When the (10-10) surface of PbMg5 (space group #189) (film thickness 4.8 Å) is calculated with DFT (LDA), the work function is 3.7 eV. We ran DFT-PBE on the (11-20) surface of WC-type zirconium monotelluride (film thickness 3.8 Å) and found that its work function is 4.2 eV. When a nanosheet of 1T-titanium ditelluride (2 ML) is calculated with DFT (LDA), the work function is 5.1 eV. Experiment gives TiTe2 (1T-CdI2 type, P-3m1) a work function of 5.5 eV ((001) face, very-low-energy electron diffraction). When a nanosheet of SnTaTe4 (space group #10) (2 ML) is calculated with PBE+D3(BJ), the work function is 4.9 eV. We ran DFT-PBEsol on the (11-20) surface of ZnCuO2 (space group #156) (film thickness 6.4 Å) and found that its work function is 5.7 eV. We ran DFT-PBE on the (10-10) surface of L1₁-ordered CuPt (film thickness 3.9 Å) and found that its work function is 5.3 eV. We ran DFT-PBEsol on a neutral Sn-on-S antisite (site 3 of 3) in a sheet of TaSn2S5Se (36-atom cell) (remark: doubtful) and found that its work function is 5.5 eV. When a neutral Hf vacancy in a sheet of HfTaS2Te2 (36-atom cell) is calculated with DFT-PBE, the work function is 4.9 eV. When the (0 1 0) surface of TiZrHfN3 (space group #44) (film thickness 8.9 Å) is calculated with DFT-PBE, the work function is 2.0 eV. We ran DFT-PBE on the (0 1 0) surface of Sn8AuPd (space group #21) (film thickness 5.9 Å) (remark: doubtful: the k-mesh, or the interpolation on it, may be too coarse) and found that its work function is 4.1 eV. We ran DFT (LDA) on gold substituting for iron in a sheet of iron(II) sulfide (5.56% Au-doped) and found that its work function is 5.0 eV. We ran PBE+D3(BJ) on a nanosheet of SbVN2Cl2 (space group #160) (2 ML) (remark: doubtful) and found that its work function is 5.8 eV. We ran hybrid DFT (HSE06) on gallium substituting for tin in a sheet of SnAsSe3 (1/6 substitution) (remark: doubtful: the step to a band edge, which was taken from another method's bands, may not hold here) and found that its work function is 4.8 eV. We ran RPBE on a thin (110)-oriented layer of PdFeMnSi (approx. thickness 8 Å, Cu instead of the outermost Fe) and found that its work function is 4.4 eV. When a (110) film of V (about 11 Å thick, with W for the outermost V) is calculated with DFT-PBEsol, the work function is 5.2 eV. We ran DFT-PBE on the (1 0 0) surface of NbTiSi2 (space group #71) (film thickness 5.4 Å) and found that its work function is 4.1 eV.